Calculated properties

Calculations on antiperovskite Y3SnC with PET-OMat-S (machine-learned potential) yield a V/N of 23.3 Å^3/atom. With r2SCAN+rVV10, we obtain for CrGa2S4 (P-3m1) a V/N of 20.2 Å^3/atom. Calculations on CsKSe (P4/nmm, tetragonal) with sX-LDA yield a V/N of 36.8 Å^3/atom. As measured, unstrained CuO (C2/c) has a volume of 10.11 Å³/atom (diffraction). With DFT (PBEsol), we obtain for CuO (P42/mmc) (-2.4% uniaxial strain along [100]) a V/N of 10.6 Å^3/atom. In experiments on unstrained YInO3 (P63cm), the volume is 13.86 Å³/atom (diffraction). With DFT (PBEsol), we obtain for YInO3 (Pnma) (-1.5% biaxial strain in the (001) plane) a V/N of 12.6 Å^3/atom. Calculations on CsYHgBr6 (P312, trigonal) (at 2 GPa) with PET-OMAD-S+D3(BJ) (machine-learned potential) yield a V/N of 32.8 Å^3/atom. Calculations on NaLiZrF6 (P312, trigonal) with WC yield a V/N of 13.9 Å^3/atom. With hybrid DFT (HSE06), we obtain for MgPb2SnTe3S (Pm, monoclinic) a V/N of 31.1 Å^3/atom. With PET-OMat-S (machine-learned potential), we obtain for TiVCo2P2 (P-4m2, tetragonal) a V/N of 13.1 Å^3/atom. With DFT (LDA), we obtain for MgPb2S2Se (I4/mmm) (at 2 GPa) a V/N of 22.7 Å^3/atom. With hybrid DFT (HSE06), we obtain for ZnThN2 (Pmmn, orthorhombic) a V/N of 15.5 Å^3/atom. Calculations on GaAlP2 (P-4m2, tetragonal) (+1% biaxial strain in the (001) plane) with TPSS yield a V/N of 20.9 Å^3/atom. With mBEEF, we obtain for YCuGa5 (P4/mmm, tetragonal) a V/N of 17.7 Å^3/atom. Experimentally, VO2 (Pnma) has a volume of 11.21 Å³/atom (diffraction). Calculations on paramontroseite VO2 with PET-OMat-S (machine-learned potential) (remark: doubtful: it relaxed to a cell whose proportions differ from the given one's by over 8%) yield a V/N of 11.3 Å^3/atom. With DFT (PBEsol), we obtain for SrIn2Se4 (I422) a V/N of 28.3 Å^3/atom. As measured, unstrained RuSn2 (I4/mcm) has a volume of 19.37 Å³/atom (diffraction). With HISS, we obtain for RuSn2 (I4/mcm, tetragonal) (-1% biaxial strain in the (110) plane) a V/N of 18.7 Å^3/atom. Experiment gives unstrained Ca (Fm-3m) a volume of 43.63 Å³/atom (299 K, diffraction). With MACE-MPA-0 (machine-learned potential), we obtain for fcc Ca (-1.5% uniaxial strain along [111]) a V/N of 42.1 Å^3/atom. With DFT (PBEsol), we obtain for BaYbB2O6 (R-3, rhombohedral) a V/N of 13.7 Å^3/atom. Calculations on Al3P2As (C222, orthorhombic) (at 3 GPa) with DFT (r2SCAN) yield a V/N of 20.6 Å^3/atom. Calculations on Si2SnGe (Fmm2, orthorhombic) with hybrid DFT (HSE06) yield a V/N of 25.4 Å^3/atom. Calculations on TiAuZn4 (P6/mmm, hexagonal) with DFT (PBEsol) yield a V/N of 14.7 Å^3/atom. With DFT (PBEsol), we obtain for AgCuIn2Se4 (I-4, tetragonal) a V/N of 25.6 Å^3/atom. With rVV10, we obtain for Sb4S5 (P21, monoclinic) (at 3 GPa) a V/N of 25.8 Å^3/atom. As measured, PtB (P63/mmc) has a volume of 9.91 Å³/atom (diffraction). Calculations on PtB (I41/amd) with PET-MAD-S 1.6 (machine-learned potential) (remark: doubtful: it relaxed to a cell whose proportions differ from the given one's by over 8%) yield a V/N of 10.7 Å^3/atom.